Simulation summary

1. orthorhombic MnFe2CoNi8 intermetallic in Pmm2, +1.2% uniaxial strain along [010]: PET-OMat-S (machine-learned potential) energy difference ΔE with respect to the unstrained lattice 0.812 meV/atom, stress along the uniaxial loading direction (positive for tension) 1.965 GPa
2. β-tetrabromogermane, at 2 GPa: MACE-MPA-0+D3(BJ) (machine-learned potential) cell volume per atom 31 A^3/atom; vs measured: GeBr4 (P21/c) at ambient pressure: volume = 34.68 Å³/atom (93 K, diffraction)
3. monoclinic Al2 As2 In2 P1 Sb1 in C2: DFT-PBE computed E_gap 0.5 eV
4. Rb2Ba3Sr3 in R3m, on the lattice of Cs2Ba3Sr3: AM05 electronic density of states near the Fermi level (within about 0.2 eV) 1.120 states/eV per atom
5. hexagonal hafnium molybdenum nitride HfMoN2 in P-6: DFT-PBE cell volume per atom 12 A^3/atom
6. tetragonal MnFePtPd intermetallic in P4mm: DFT-PBE (remark: not the ground state) magnetization M 2.0 μB per atom
7. trigonal Al4 S1 Se3 in P3m1: DFT-HSE06 computed E_gap 1.8 eV
8. orthorhombic Ge2 Hf1 Si2 Ti3 in Pmm2: DFT-PBE cell volume per atom 16 A^3/atom
9. monoclinic potassium barium tin oxide K2BaSnO4 in C2/m: DFT (LDA) computed E_gap 1.6 eV
10. orthorhombic hafnium tin selenide HfSnSe4 in Cmmm: DFT-PBEsol electronic density of states near the Fermi level (within about 0.2 eV) 0.184 states/eV per atom, total energy with respect to the R-3m structure -38.06 meV/atom
11. monoclinic TiW intermetallic in P2_1/m: DFT-PBEsol lattice parameter along the a axis 2.746 Å, cell parameter along the b axis 4.463 Å, lattice parameter c 5.228 Å, mass density 12.22 g/cc, mean nearest-neighbor separation 2.695 Å, conventional unit-cell parameter β 100.7 deg
12. rhombohedral zinc nickel oxide Zn2Ni3O5 in R-3m, no spin: DFT-PBE lattice parameter along the a axis 3.005 Å, lattice parameter c 36.42 Å, mass density 6.767 g/cc, mean nearest-neighbor separation 2.108 Å
13. monoclinic AgCuAl2 intermetallic in Cm: EAM (force field) (remark: doubtful: it relaxed to a cell whose proportions differ from the given one's by over 8%) Voigt–Reuss–Hill shear modulus 38.59 GPa, aggregate Young's modulus Y (VRH) 104.6 GPa, polycrystalline Poisson's ratio ν (Hill average) 0.355, longitudinal wave speed cL in a polycrystal 5.369 km s⁻¹, transverse elastic wave velocity in the polycrystal 2.544 km s⁻¹, θD from elastic constants 340.4 K
14. orthorhombic NbHg intermetallic in Pmma: TPSS electronic density of states near the Fermi level (within about 0.2 eV) 0.849 states/eV per atom, average electron speed at the Fermi level 3.256 10⁵ m/s
15. orthorhombic Hf3Zr4Sn intermetallic in Pmm2, +1.5% uniaxial strain along [001]: MACE-MPA-0 (machine-learned potential) cell volume per atom 23 A^3/atom
16. P4S5 in P21/m, -0.75% uniaxial strain along [001]: PET-OMAD-S+D3(BJ) (machine-learned potential) cell volume per atom 20 A^3/atom; vs measured: unstrained P4S5 (P21/m): volume = 23.20 Å³/atom (diffraction)
17. ZnSiO3 in R32: PBE+D3 CBM effective mass 0.32 m₀
18. trigonal Cd1 S2 Se2 Zn3 in P3m1, at 6 GPa: DFT-PBE lattice parameter along the a axis 3.889 Å, lattice parameter c 13.01 Å, mass density 5.171 g/cc, mean nearest-neighbor separation 2.372 Å, min. Cd–1NN distance 2.472 Å, distance from Cd to its farthest first-shell neighbor 2.549 Å
19. rhombohedral titanium tantalum carbide TiTaC2 in R-3m, +1.8% shear strain between [11-20] and [0001]: DFT-PBEsol computed E_gap 0.0 eV
20. monoclinic lithium niobium oxide Li2NbO2 in C2/m: DFT-PBE (remark: doubtful: it includes the strain energy of another functional's geometry) E_form -1.8 eV/atom
21. tetragonal lithium silver cobalt oxide Li2Ag4CoO4 in P4_2/nmc: DFT-r2SCAN maximum atom-resolved spin moment 2.690 μ_B
22. SrPbTi2O6 in Amm2: SCAN CBM effective mass 0.79 m₀
23. SrAl2NbO6 in I-42m: DFT-r2SCAN cell volume per atom 10 A^3/atom
24. rhombohedral Cu2NiAg intermetallic in R3m: EAM (force field) (remark: without LO-TO splitting) highest Γ-point phonon frequency 255 cm⁻¹
25. orthorhombic sodium aluminum vanadium oxide Na4AlVO6 in F222: DFT-PBE computed E_gap 1.6 eV
26. Hf1 S2 Se2 Ti1, free-standing 2D crystal, +1.6% biaxial strain in its plane: DFT-r2SCAN electron affinity χ 5.5 eV
27. Ba2ZrTiO6 in Fm-3m: DFT-PBE mass density 6.029 g/cc, mean nearest-neighbor separation 2.199 Å, lattice parameter along the a axis 8.250 Å, ⟨dNN⟩ (Ba site, 12-fold coordination) 2.917 Å
28. monoclinic C3 Ge5 Si8 in Cm: DFT-PBEsol lattice parameter along the a axis 23.85 Å, cell parameter along the b axis 3.515 Å, lattice parameter c 6.431 Å, mass density 3.861 g/cc, mean nearest-neighbor separation 2.116 Å, conventional unit-cell parameter β 95.37 deg
29. hexagonal molybdenum mononitride in P6_3/mmc: DFT-PBE cell volume per atom 10 A^3/atom; vs measured: MoN (P63mc): volume = 10.01 Å³/atom (diffraction)
30. hexagonal tin(IV) oxide in P6_222: DFT-PBE cell volume per atom 23 A^3/atom; vs measured: SnO2 (P42/mnm): volume = 11.92 Å³/atom (diffraction)
31. rhombohedral O6 Te1 Y2 in R-3, on the lattice of La2TeO6: DFT-PBEsol mean nearest-neighbor separation 1.989 Å, ⟨dNN⟩ (Y site, 3-fold coordination) 2.216 Å
32. zincblende aluminium nitride, +2% biaxial strain in the (111) plane: PET-OMAD-S (machine-learned potential) energy difference ΔE with respect to the unstrained lattice 11.82 meV/atom, direction-averaged in-plane stress σip (positive for tension) 8.654 GPa